According to PBE+D3, Ba2HgS5 (Pnma) has a theoretical smallest valence-to-conduction band separation at the same k-point of 1.63 eV.

According to r²SCAN+D4, Ba2V4Te3O18 (C2/c) has a theoretical bandgap energy of 3.18 eV.

According to MS2, Re2Al (I4/mmm) has a mean atomic volume of 14.0 Å³/atom.

At the B3LYP level, empressite (AgTe) (remark: it relaxed far from the starting structure) shows a theoretical smallest valence-to-conduction band separation at the same k-point of 0.78 eV. Experiment gives it a band gap of 0.73 eV (orthorhombic).

According to DFT-PBEsol, magnetoplumbite-type SrFe12O19 has a spin contribution to the Fe magnetic moment of 3.06 μB and a spin contribution to the O magnetic moment of 0.10 μB.

According to r²SCAN+rVV10 with independent particles and G0W0's gap, at 589 nm, cubic SrCl2 (geometry optimized at the r²SCAN+rVV10 level) has a refractive index of 1.64 and an optical birefringence of 0.000. When SrCl2 (Fm-3m) is measured, the refractive index is 1.65 (at 589 nm).

According to revPBE+D3, AgBiP2S6 (P-1) has a mean atomic volume of 20.4 Å³/atom. Experiment gives it a volume of 21.67 Å³/atom (293 K, diffraction).

According to PBEsol with ACBN0's U's, CdCl2 (R-3m) (on the r2SCAN+rVV10 structure) has a theoretical bandgap energy of 5.33 eV. When it is measured, the band gap is 6.4 eV (single crystal, near-normal-incidence reflectance).

At the DFT-r2SCAN level, AlB2-type NbB2 shows an E_coh of 7.00 eV atom⁻¹. Experiment gives it a cohesive energy of 480.3 kcal/mol (derived from formation enthalpy at 298 K).

At the HSE06+D3 level, CuInTe2 (I-42d) shows a mean atomic volume of 29.0 Å³/atom. Experiment gives CuInTe2 (I-42d) a volume of 29.33 Å³/atom (diffraction).

At the revPBE+D3 level, V5Ge3 (I4/mcm) shows a spin contribution to the V magnetic moment of 0.00 μB.

According to DFT (LDA), CsGeB3O7 (Pna21) has a mean atomic volume of 12.9 Å³/atom. Measurements on it find a volume of 13.69 Å³/atom (293 K, diffraction).

At the vdW-DF2 level, Ag8GeS6 (Pna21) (remark: it relaxed far from the starting structure) shows an E_form of -0.21 eV atom⁻¹. As measured, Ag8GeS6 (Pna21) has a formation enthalpy of -288 kJ/mol (at 298 K, by electromotive force measurements).

According to PBE+D3, skutterudite EuRu4Sb12 has an E_form of -0.33 eV atom⁻¹.

At the HSEsol level, In(OH)3 (R-3) shows a unit-cell parameter a of 11.184 angstrom and a c-axis lattice parameter of 6.783 angstrom.

At the LAK level, Ni2Si (Pnma) shows a K0 of 188 GPa. In experiments on it, the bulk modulus is 147 GPa (Pbnm, third-order Birch-Murnaghan fit to 75 GPa, X-ray diffraction).